Simulation summary

Formula; Space group; System; Theory; Remark; Result; measured
monoclinic Li₇N₂Cl; C2/m, #12; -; r2SCAN meta-GGA; -; formation energy -0.73 eV/atom; -
orthorhombic SmBaLiSe₃; Cmcm, #63; -; DFT (PBE); -; volume 27.7 Å³/atom; -
cubic FeMnRbF₆; F4̄3m, #216; transition: Curie; r²SCAN+U fit to orders; -; "Curie-Weiss temperature by the fit to orders -528 K; magnon bandwidth by the fit to orders 46 meV"; -
tetragonal CaB₂C₂; P4/mbm, #127; -; r2SCAN meta-GGA; -; formation energy -0.41 eV/atom; -
cubic CoMoGe; F4̄3m, #216; -; r2SCAN meta-GGA; -; "largest atomic moment 0.54 μB; magnetisation 0.26 T; size of the spin polarisation at Fermi level 95 %; lead of parallel spins over the best other order 26 meV per magnetic atom"; -
rhombohedral Be₁₁Ni₆Hf₂; R3̄m, #166; -; r2SCAN meta-GGA; -; magnetic moment 0.00 μB/atom; -
KZr3Sb5; P6/mmm; -; r2SCAN meta-GGA; -; formation energy -0.47 eV/atom; -
orthorhombic LiDFP; Pnma, #62; -; PBE0; -; "calculated least direct gap 8.52 eV; density 2.48 g/cm³; energy above competing phases 29 meV/atom"; -
CuInMo2O8; R-3; -; r2SCAN meta-GGA; -; "density 2.85 g/cm³; energy above competing phases 48 meV/atom; cohesive energy 5.17 eV/atom"; -
orthorhombic ZnK₂Te₂; Ibam, #72; -; r²SCAN+rVV10; -; magnetic moment 0.00 μB/atom; -
β-tungsten; -; -; r2SCAN meta-GGA; -; "density 18.87 g/cm³; energy above competing phases 113 meV/atom; states at Fermi level 0.30 per eV per atom"; density 19 g/cm³ (β-W (A15), X-ray density from lattice constant)
Cs2Ac(N3)Te2; P-3m1; -; HSE06 hybrid DFT; -; calculated band gap 2.73 eV; -
orthorhombic rubidium lead trichloride; Amm2, #38; -; r²SCAN+rVV10; -; "density 4.56 g/cm³; energy above competing phases 57 meV/atom; cohesive energy 3.33 eV/atom"; -
tetragonal Sn₂Co₄NbY; I4₁/amd, #141; -; r2SCAN meta-GGA; -; formation energy -0.24 eV/atom; -
orthorhombic Sc₂O₂ClF; Pmmn, #59; -; HSE06+D3; -; volume 14.6 Å³/atom; -
orthorhombic NiCoCa₂Si₆; Amm2, #38; -; r2SCAN meta-GGA; the magnetic order is undecided; "largest atomic moment 0.29 μB; magnetisation 0.00 T; size of the spin polarisation at Fermi level 0.0 %; lead of parallel spins over the best other order -2 meV per magnetic atom"; -
triclinic Pt₂HgI₆; P1̄, #2; -; r²SCAN+rVV10; -; volume 35.2 Å³/atom; -
rhombohedral strontium carbonate; R3m, #160; -; r2SCAN meta-GGA; -; density 3.82 g/cm³; SrCO3 (orthorhombic, Pnma): density 3.785 g/cm³
tetragonal AlZnNaSb₂; I4̄m2, #119; -; HSEsol; -; "calculated least direct gap 0.11 eV; density 4.53 g/cm³"; -
monoclinic Bi₅La₃Se₁₂; Cm, #8; -; HSE06 hybrid DFT; -; calculated least direct gap 1.83 eV; -
tetragonal HgAgRb₂F₆; I4/mmm, #139; -; r2SCAN meta-GGA; -; formation energy -2.10 eV/atom; -
cubic LiK₇Si₈; Pa3̄, #205; -; r2SCAN meta-GGA; -; "density 1.72 g/cm³; energy above competing phases -16 meV/atom; cohesive energy 2.98 eV/atom"; -
tetragonal AuLi₃S₂; P4₂/mcm, #132; -; r2SCAN meta-GGA; -; volume 17.5 Å³/atom; AuLi3S2 (Ibam): volume 17.04 Å³/atom (153 K, diffraction)
Rb2PdI5; P4/mmm; -; HSE06 hybrid DFT; -; calculated least direct gap 0.69 eV; -
orthorhombic AlBeCsF₆; Pmmn, #59; -; the learned potential PET-MAD, at its own relaxed structure and not DFT's; -; "volume by a learned potential 15.02 Å³ per atom; formation energy by a learned potential -3.557 eV per atom; energy above rivals by a learned potential 29 meV per atom"; -
tetragonal Fe₄ZnBa₄O₁₁; I4̄, #82; -; r²SCAN+U; -; magnetic moment 0.00 μB/atom; -
trigonal Eu₂CaCl₆; P3̄, #147; -; r2SCAN meta-GGA; -; magnetic moment 1.56 μB/atom; -
chrysoberyl (beryllium aluminum oxide); -; -; r2SCAN meta-GGA; -; calculated band gap 7.35 eV; band gap 9.0 eV (approximate value)
rhombohedral WPb₂CaO₆; R3, #146; -; r2SCAN meta-GGA; -; volume 14.4 Å³/atom; -
rhombohedral Cr₃Lu₂O₁₂; R32, #155; -; r²SCAN+U; -; magnetic moment 0.00 μB/atom; -
monoclinic V₂CrO₆; Pc, #7; -; r2SCAN meta-GGA; -; "largest atomic moment 2.27 μB; magnetisation 0.52 T; lead of parallel spins over the best other order 4 meV per magnetic atom"; -
tetragonal CrRbF₄; P4/mbm, #127; -; r²SCAN+U+rVV10; -; "density 4.05 g/cm³; energy above competing phases 0 meV/atom"; -